Calculated properties

According to DFT-HSE06, K5AgBi2 (space group R-3m) has a calculated band gap of 0.78 eV.
According to DFT-r2SCAN, γ-TiH (space group P4_2/mmc) has a mass density of 4.10 g/cm3, an energy relative to competing phases of -10 meV atom⁻¹, an E_coh per atom of 3.93 eV per atom and a DOS at the Fermi level of 0.44 per eV per atom.
According to PET-MAD, AlPO4 (space group C2) (temperature: 1200) has a linear thermal expansivity α averaged over 300–1200 K in MD with a foundation potential of -2.4 10⁻⁶/K.
According to r²SCAN+rVV10, CsYS2 (space group R-3m) has a formation energy of -2.18 eV per atom.
According to DFT-r2SCAN, Co8Si (space group I4/mmm) has a mass density of 8.51 g/cm3, an energy relative to competing phases of 55 meV atom⁻¹, an E_coh per atom of 4.77 eV per atom and a DOS at the Fermi level of 0.65 per eV per atom.
At the the Hubbard-I limit (on PBEsol, with multiplets scaled to measurement) level, EuBiO4 (space group P2/c) shows an ECT (VB → 4f) of 3.6 eV and a lanthanide valence in the Hubbard-I approximation of 3.
According to HSEsol, ordered Mg0.75Zn0.25Se (space group Cm) has a formation energy of -1.26 eV per atom.
According to r²SCAN+rVV10, Cs2CaBr4 (space group Pbam) has a net magnetization of 0.00 Bohr magnetons per atom.
At the DFT-PBE level, YFeSi (space group P4/nmm) shows a net magnetization of 0.00 Bohr magnetons per atom.
According to DFT-r2SCAN, SrEu2Cl6 (space group P-3m1) (gap: HSE06, wavelength: 589, thickness: 500) has a calculated Kane energy parameter of the lowest vertical band-to-band transition of 0.00 eV.
According to DFT-r2SCAN, MgNiRuGe (space group F-43m) has a bulk modulus of 171 GPa.
According to DFT-r2SCAN, Pa3ZrS4 (space group Pm-3m) has a calculated band gap of 0.00 eV.
At the DFT-r2SCAN level, Li3Ba3Pb2Bi (space group P-6m2) (no spin) shows a mass density of 5.85 g/cm3, an E_coh per atom of 2.81 eV per atom and a DOS at the Fermi level of 0.05 per eV per atom.
At the DFT-r2SCAN level, Ba3Zr2Os2O12 (space group Pn-3m) shows a formation energy of -2.67 eV per atom.
At the spin-polarised G0W0@HSE06 level, layered LiCrO2 (space group R-3m) shows a HSE06+G0W0 offset of the lowest empty d level above the conduction band minimum of 0.00 eV.
According to r²SCAN+U, Ac2CoMnO6 (space group C2/m) has a magnetic energy difference ΔE = E_other − EFM (lowest-energy other order) of 16 meV per magnetic atom.